Calculated properties

Ga2Al2P3Cl3, film with its surfaces parallel to the (100) planes, ≈10-Å-thick layer with the outermost P substituted by N, indices in the ordered crystal's lattice basis / HSE06@PBE / calculated smallest direct gap: 3.043 eV
orthorhombic CaCl2 (Pnnm), (001) surface, 10.3 Å film / DFT (PBEsol) / calculated smallest direct gap: 5.114 eV [expt.: bulk CaCl2 (Pnnm): band gap = 10.5 eV (single crystal, XPS and quantum yield)]
ordered Si0.75Ge0.25 (Imm2), (010) surface plane, H-terminated 19.3 Å slab / rSCAN / calculated smallest direct gap: 0.816 eV
r-BN (R3m) / HSE06@PBE / calculated smallest direct gap: 6.120 eV [expt.: BN (hexagonal (h-BN), P63/mmc): smallest direct gap = 6.45 eV (film, doped, 300 K, photocurrent excitation spectroscopy)]
M'-type YTaO4, (010) surface plane, film thickness 5.5 Å / r²SCAN+D3(BJ) / calculated smallest direct gap: 5.306 eV [expt.: bulk YTaO4 (C2/c): band gap = 5.0 eV (transmittance)]
Si, (110) surface plane, H-terminated 11.5 Å slab / DFT (PBEsol) / calculated smallest direct gap: 0.848 eV [expt.: bulk Si (Fd-3m): smallest direct gap = 3.5 eV (single crystal, approximate)]
phenacite-type Ge3N4, (0001) surface plane, film thickness 6.2 Å / HSE06@PBE / calculated smallest direct gap: 2.114 eV
WSTe (R3m), 2D sheet, 1-layer / HSEsol / calculated smallest direct gap: 2.267 eV
hexagonal ZnTe (P6_3mc) / RPBE+D3 / calculated smallest direct gap: 1.269 eV [expt.: ZnTe (P63mc): band gap = 2.3 eV (nanostructure, micro-photoluminescence of single nanowires at room temperature)]
InGaS2 (R3m), sheet, 2 layers / hybrid DFT (HSE06) / calculated smallest direct gap: 2.425 eV
AlGa2As3 (P3m1), (11-20) surface, 4.0 Å film / DFT (r2SCAN) / calculated smallest direct gap: 2.172 eV
Ca4CTeI2 (C2/m), (010) surface plane, film thickness 6.2 Å / DFT (PBE) (remark: doubtful: the gap is so narrow that the bands may be crossed or inverted) / calculated smallest direct gap: 0.128 eV